How well do first-principles methods describe PbSb2O6-type NiSb2O6?

Lattice constant c. Calculations give 4.376 Å with GGA-PBEsol and 4.421 Å with r²SCAN. In the lab it is 4.533 Å (powder XRD).

Lattice constant a. Calculations give 5.184 Å with GGA-PBEsol and 5.171 Å with r²SCAN. In the lab it is 5.076 Å (powder XRD).